r²SCAN predicts that Y5Ni2Si7 (space group Amm2) has a ΔE_f of -0.8 eV per atom.

PBE gives LuZr2Mo6 (space group P-3m1) a ΔE_f of -0.1 eV per atom.

In experiments on Cs2MoO4 (Pnma), the formation enthalpy is -2.2425 eV/atom. r²SCAN predicts that orthorhombic dicesium molybdate has a ΔE_f of -2.3 eV per atom.

r2SCAN+rVV10 gives ZnInGaS4 (space group I-4) a ΔE_f of -0.9 eV per atom.

r2SCAN+rVV10 gives Cs3SrSnCl7 (space group I4mm) a ΔE_f of -2.2 eV per atom.

r²SCAN predicts that HfSiAs (space group I4/mmm) has a ΔE_f of -0.7 eV per atom.

PBE gives CsCl-type YIn a ΔE_f of -0.5 eV per atom.

r²SCAN gives Na4BaO3 (space group R-3) a ΔE_f of -1.7 eV per atom.

r2SCAN+rVV10 predicts that K2Pd7Sb2 (space group P321) has a ΔE_f of -0.3 eV per atom.

r²SCAN gives K2Tl10U3O15 (space group Cm) a ΔE_f of -1.9 eV per atom.

r2SCAN+rVV10 predicts that K3SbSe4 (space group R3c) has a ΔE_f of -1.0 eV per atom.

r2SCAN+rVV10 predicts that KCl3 (space group Pbcn) has a ΔE_f of -1.3 eV per atom.

r²SCAN predicts that EuTl2Sb2 (space group P-3m1) has a ΔE_f of -0.4 eV per atom.

r²SCAN gives Ti4Cd5N3 (space group P63/mmc) a ΔE_f of -1.0 eV per atom.

r2SCAN+U predicts that copper chromate (CuCrO4) (space group I-4) has a ΔE_f of -1.3 eV per atom.

r²SCAN gives AlVMoO7 (space group P-1) a ΔE_f of -2.5 eV per atom.

r2SCAN+rVV10 predicts that Zn2NI (space group Pnma) has a ΔE_f of -0.4 eV per atom.

r²SCAN gives orthorhombic lanthanum tantalate a ΔE_f of -3.5 eV per atom.

r²SCAN gives LuAc2Mg (space group Fm-3m) a ΔE_f of 0.0 eV per atom.

r2SCAN+D4 predicts that AgSe (space group C2/m) has a ΔE_f of 0.0 eV per atom.

r²SCAN gives lithium monophosphide (LiP) (space group P21/c) a ΔE_f of -0.6 eV per atom.

optB86b-vdW predicts that YCBr (space group C2/m) has a ΔE_f of -1.2 eV per atom.

r²SCAN gives BaSiAs2 (space group C2/m) a ΔE_f of -0.8 eV per atom.

r2SCAN+rVV10 predicts that TaTe2Cl2 (space group P-1) has a ΔE_f of -0.9 eV per atom.

r²SCAN predicts that elpasolite Cs2NaBiBr6 has a ΔE_f of -1.6 eV per atom.

r²SCAN predicts that IrPtSnP (space group I4mm) has a ΔE_f of -0.3 eV per atom.

In the lab, CsF (Fm-3m) shows a formation enthalpy of -553.4 kJ/mol (298.15 K, evaluated thermochemical data). r2SCAN+rVV10 gives B1 cesium fluoride a ΔE_f of -2.9 eV per atom.

r2SCAN+rVV10 gives Ra(OH)2 (space group C2) a ΔE_f of -1.9 eV per atom.

r²SCAN gives ordered Ni2Ge0.5Si0.5 (space group Pnma) a ΔE_f of -0.4 eV per atom.

Experimentally, SnSe (Pnma) has a formation enthalpy of -94.1 kJ/mol (298 K). r2SCAN+rVV10 predicts that tin(II) selenide (SnSe) (space group Cmc21) has a ΔE_f of -0.5 eV per atom.

r²SCAN predicts that CsPt2Si2 (space group I4/mmm) has a ΔE_f of -0.5 eV per atom.

r²SCAN predicts that B4CO4 (space group I-4) has a ΔE_f of -1.8 eV per atom.